Compound; Symmetry; Theory; Bulk modulus K [GPa]; measured
BeLiNaGeSe4; I-4; PBEsol; 36; -
Sn2GaPtBa; I4mm; PET-MAD-S 1.6 (machine-learned potential); 65; -
MoTa5N6; P-6; PBEsol; 325; -
Ti3N4; Pnma; PBEsol; 236; Ti3N4 (I-43d): bulk modulus 290 GPa (X-ray P-V equation of state in a diamond anvil cell)
Hg4Cd2S3Se3; Cm; optPBE-vdW; 46; -
SnSO; Imma; MACE-MPA-0 (machine-learned potential); 51; -
Bi3PS3; P2_1/m; PET-OMat-S (machine-learned potential); 24; -
MnTe; F-43m; PBEsol; 36; MnTe (F-43m): bulk modulus 37 GPa (film, from Brillouin-scattering elastic constants)